| Crystal | Space group | System | expt. | Theory | Remark | Result |
|---|---|---|---|---|---|---|
| ZrSe$_{2}$ (zirconium diselenide) | P-3m1, No. 164 | - | - | MACE-MPA-0+D3(BJ) (machine-learned potential) | - | K$_{0}$ 30 GPa |
| GeSi$_{2}$O$_{6}$ | C222, No. 21 | -1.5% uniaxial strain along [001] | - | PET-OMAD-S+D3(BJ) (machine-learned potential) | - | strain energy E$_{s}$ 0.731 meV per atom; uniaxial stress (tension positive) -1.055 GPa |
| LuBi$_{2}$ | Cmce, No. 64 | - | - | revPBE | doubtful: it includes the strain energy of another functional's geometry | formation enthalpy -0.36 eV atom⁻¹ |
| Ba$_{2}$CuMoSe$_{6}$ | I4/m, No. 87 | - | - | AM05 | doubtful: it includes the strain energy of another functional's geometry | formation enthalpy -0.86 eV atom⁻¹ |
| MoO$_{2}$Br$_{2}$ (molybdenum dibromide dioxide) | - | 2D sheet, +1% biaxial strain in its plane | - | DFT-PBEsol | - | calculated smallest direct gap 1.583 eV |
| ZrTa$_{2}$W$_{3}$C$_{6}$ | Cm, No. 8 | - | - | DFT-PBE | - | formation enthalpy -0.29 eV atom⁻¹ |
| MnS (manganese sulfide) | I-4m2, No. 119 | -2% biaxial strain in the (001) plane | - | hybrid DFT (HSE06) | - | calculated band gap E$_{g}$ 3.21 eV |
| La$_{2}$NClI$_{2}$ | P-4m2, No. 115 | - | - | hybrid DFT (HSE06) | - | calculated smallest direct gap 2.239 eV |
| Ruddlesden-Popper strontium orthotitanate | - | - | highest zone-centre phonon 578 cm⁻¹ (powder, Raman) | DFT-PBEsol | without LO-TO splitting | highest Γ-point phonon frequency 557 cm^-1 |
| In$_{3}$AlB$_{2}$N$_{6}$ | Cm, No. 8 | - | - | DFT-PBEsol | - | hole conductivity effective mass (directional harmonic mean) 0.386 m_e |
| SrMoO$_{2}$S | P4/mmm, No. 123 | - | - | WC | - | N(E) within ~0.2 eV of E$_{F}$ 0.498 states/eV per atom |
| Ta$_{2}$CoNiSi$_{2}$ | R3m, No. 160 | +2.25% shear strain between [11-20] and [1-100] | - | DFT-PBE | - | N(E) within ~0.2 eV of E$_{F}$ 0.506 states/eV per atom |
| Rb2Se3 | Cmc21 | -2.25% uniaxial strain along [010], other dimensions held | - | vdW-DF-C09 | - | electron effective mass m* 0.52 m_e |
| ordered Ta$_{0.5}$Nb$_{0.5}$N | Pmm2, No. 25 | at 5 GPa | - | DFT-PBE | - | N(E) within ~0.2 eV of E$_{F}$ 0.065 states/eV per atom |
| 1T-tin diselenide | - | +3.6% shear strain between [1-100] and [0001] | - | r2SCAN+D3(BJ) | - | softest optical mode frequency at q = 0 (negative if unstable) 121.5 cm^-1 |
| GaS (gallium(II) sulfide) | - | 2D sheet | - | DFT (r2SCAN) | - | hole conductivity effective mass (directional harmonic mean) 3.308 m_e; average in-plane Young's modulus of the sheet 91.51 N/m |
| Cs$_{2}$GeSnBr$_{2}$Cl$_{4}$ | I4/mmm, No. 139 | - | - | rev-vdW-DF2 | - | formation enthalpy -1.54 eV atom⁻¹ |
| Mg$_{6}$SiSnGe | Imm2, No. 44 | +2.4% biaxial strain in the (010) plane | - | DFT-PBE | - | maximum first-shell bond length around germanium 2.851 Å; strain perpendicular to the (010) plane -1.231 % |
| K$_{2}$AgInBr$_{6}$ | Fm-3m, No. 225 | - | - | DFT-PBEsol | - | volume 31.7 Å³ per atom |
| Bi2Te3 | - | sheet, +1% biaxial strain in its plane | - | DFT-PBEsol | - | CBM depth below vacuum 4.61 eV |
| Nb$_{4}$C$_{3}$Si MAX phase | - | - | - | DFT-PBEsol | - | formation enthalpy -0.64 eV atom⁻¹ |
| HgO | P3221 | +1.5% biaxial strain in the (0001) plane | unstrained HgO (Pnma): band gap 2.2 eV | PBE+D3(BJ) | - | calculated band gap E$_{g}$ 1.24 eV |
| MnFePdNi | Pmmm, No. 47 | - | - | DFT-PBE | - | ρ$_{calc}$ 8.724 g/cm3; average nearest-neighbor distance 2.627 Å; a-axis lattice constant 3.648 Å; unit cell dimension b 3.781 Å; unit cell dimension c 3.807 Å; average of the 12 shortest interatomic distances from the Pd site 2.649 Å |
| GeSi5N8 | Pm | - | - | DFT (LDA) | - | calculated smallest direct gap 4.218 eV |